r2SCAN+D3(BJ) predicts that C8H20Cu2I2N4S4 (P-1) (at 1 GPa) (remark: doubtful: the cell may not be fully relaxed) has an electron effective mass of 8.28 electron masses.

rVV10 predicts that C6FI2N3O6 (C2) (remark: doubtful: two programs disagree under rVV10) has an electron effective mass of 3.41 electron masses.

DFT (LDA) gives GaAlAs2 (P-4m2) (+3.6% shear strain between [100] and [001]) an electron effective mass of 0.07 electron masses.

DFT-PBEsol gives wurtzite MgTe (-1.5% uniaxial strain along [11-20]) an electron effective mass of 0.17 electron masses.

DFT-r2SCAN gives t-VLaO4 (-1% uniaxial strain along [100]) an electron effective mass of 1.23 electron masses.

r2SCAN+D3(BJ) gives Ga3In5S8 (P3m1) an electron effective mass of 0.20 electron masses.

DFT-PBEsol predicts that SnZrPb2O6 (Pmm2) has an electron effective mass of 0.35 electron masses.

AK13 gives C2H6N10S2 (P-1) (remark: doubtful) an electron effective mass of 4.82 electron masses.

r2SCAN+rVV10 predicts that HgB2C8N8 (P-3m1) (at 1 GPa) has an electron effective mass of 1.24 electron masses.

DFT-PBEsol predicts that Al4GaN5 (I4/m) has an electron effective mass of 0.44 electron masses.

HSEsol predicts that Al2MgO4 (R3m) has an electron effective mass of 0.43 electron masses.

SCC-DFTB+LJ (tight binding) gives C34H16 (P21/c) (-1.5% biaxial strain in the (001) plane) an electron effective mass of 6.68 electron masses.

DFT-PBEsol gives Ga2SiGeO6 (P31m) (at 6 GPa) an electron effective mass of 0.34 electron masses.

DFT-r2SCAN predicts that ZnO (R3m) (-1% biaxial strain in the (10-10) plane) has an electron effective mass of 0.18 electron masses. Experiment gives unstrained ZnO (P63mc) an electron mass of 0.3 m_e.

DFT (LDA) predicts that Sc2Sr2O5 (P4/mmm) has an electron effective mass of 0.75 electron masses.

DFT (LDA) predicts that Ca2ZnO3 (P-3m1) has an electron effective mass of 0.38 electron masses.

HLE17 gives IrMgCsCl6 (P312) (remark: doubtful) an electron effective mass of 5.33 electron masses.

rev-vdW-DF2 predicts that WOBr2I2 (P-1) (P-1 order with 71% unlike pairs) (remark: doubtful: the gap is so narrow that the bands may be inverted) has an electron effective mass of 0.34 electron masses.

DFT (LDA) gives Zn3BeTe3S (R3m) an electron effective mass of 0.24 electron masses.

WC predicts that SrCF (C2/m) (-4.5% biaxial strain in the (001) plane) has an electron effective mass of 0.80 electron masses.

DFT-r2SCAN gives RhLiCs2F6 (Fm-3m) an electron effective mass of 2.85 electron masses.

DFT-r2SCAN gives Na2MnSiSe4 (P-4) (remark: doubtful: it relaxed to a cell whose proportions differ from the given one's by over 8%) an electron effective mass of 2.91 electron masses.

r2SCAN+rVV10 predicts that Pb4GeS2Se3 (R-3m) (remark: doubtful) has an electron effective mass of 0.14 electron masses.

DFT (LDA) predicts that Ca2KCsAs2 (P4mm) has an electron effective mass of 0.22 electron masses.

DFT-r2SCAN gives Cs2SnO2 (P-1) (on the lattice of Cs2PbO2) an electron effective mass of 0.81 electron masses.

TPSS gives HfZnCuLiS4 (P222) (+2% uniaxial strain along [010]) an electron effective mass of 0.51 electron masses.

HISS gives C6H8N2O2Se (P21/c) (on the lattice of C6H8N2O2S) (remark: doubtful: the k-points may have missed a band edge, or a crossing of bands) an electron effective mass of 1.83 electron masses.

r2SCAN-L predicts that Be2STe (Pmc21) (remark: doubtful) has an electron effective mass of 0.40 electron masses.

mBEEF gives C16H6Cl2N4 (P21/c) (at 4 GPa) an electron effective mass of 1.82 electron masses.

WC predicts that SnSi5C6 (R3) has an electron effective mass of 0.38 electron masses.

r2SCAN+D3(BJ) gives Bi2CdS4 (R-3m) (+0.75% uniaxial strain along [1-100]) an electron effective mass of 0.24 electron masses.

GLLB-SC gives Pb2BaTe3 (P-3m1) (-0.5% biaxial strain in the (0001) plane) an electron effective mass of 0.22 electron masses.